Computed values

| crystal | space group | case | method | result | expt. |
|---|---|---|---|---|---|
| Sb2S3 | - | sheet | DFT (PBEsol) | lattice parameter along the a axis 3.808 Å; b lattice parameter 10.74 Å; average nearest-neighbor distance 2.510 Å; separation of the outermost nuclei along the surface normal 4.957 Å; shortest Sb–neighbor distance in the first coordination shell 2.436 Å; longest center-to-vertex distance in the Sb coordination polyhedron 2.893 Å | - |
| Ca5Ni2Sb | I4/mcm | - | DFT (PBE) | lattice parameter along the a axis 7.652 Å; c lattice constant 14.82 Å | - |
| CdSnSb$_{2}$ | R3m, no. 160 | +1.5% axial strain in the [1$\bar{1}$00] direction | DFT (PBEsol) | lattice parameter along the a axis 4.665 Å; c lattice constant 22.21 Å; volumetric mass density 5.718 g/cc; average nearest-neighbor distance 2.785 Å; shortest Sb–neighbor distance in the first coordination shell 2.735 Å; longest center-to-vertex distance in the Sb coordination polyhedron 2.932 Å | - |
| Sb$_{2}$Fe$_{4}$O$_{9}$ | Cc, no. 9 | - | PBE+U | lattice parameter along the a axis 9.287 Å; b lattice parameter 5.326 Å; c lattice constant 14.33 Å; lattice angle β of the conventional cell 91.20 deg | - |
| Hf$_{2}$TiS$_{6}$ | - | ultrathin sheet | DFT (PBEsol) | lattice parameter along the a axis 3.528 Å; b lattice parameter 18.31 Å; average nearest-neighbor distance 2.467 Å; separation of the outermost nuclei along the surface normal 2.954 Å | - |
| MnGa$_{4}$ | Im$\bar{3}$m, no. 229 | -1.5% axial strain in the [111] direction | DFT (PBE) | lattice parameter along the a axis 5.600 Å; volumetric mass density 6.314 g/cc; average nearest-neighbor distance 2.419 Å; shortest Mn–neighbor distance in the first coordination shell 2.395 Å; longest center-to-vertex distance in the Mn coordination polyhedron 2.435 Å; mean lateral strain ε$_{lat}$ 0.325 % | unstrained MnGa4 (cubic PtHg4 type, Im-3m): a = 5.596 Å (300 K, powder X-ray diffraction) |
| infinite-layer SrFeO$_{2}$ | - | AFM, alternating (001) planes | DFT (PBE) | lattice parameter along the a axis 3.920 Å; c lattice constant 3.588 Å; volumetric mass density 5.285 g/cc; average nearest-neighbor distance 2.134 Å | SrFeO2 (P4/mmm): a = 3.991, c = 3.475 Å (295 K, synchrotron powder X-ray diffraction) |
| Sr$_{5}$Co$_{2}$Cr$_{3}$O$_{14}$ | P1, no. 1 | - | PBE+U | lattice parameter along the a axis 5.649 Å; b lattice parameter 5.652 Å; c lattice constant 11.61 Å | - |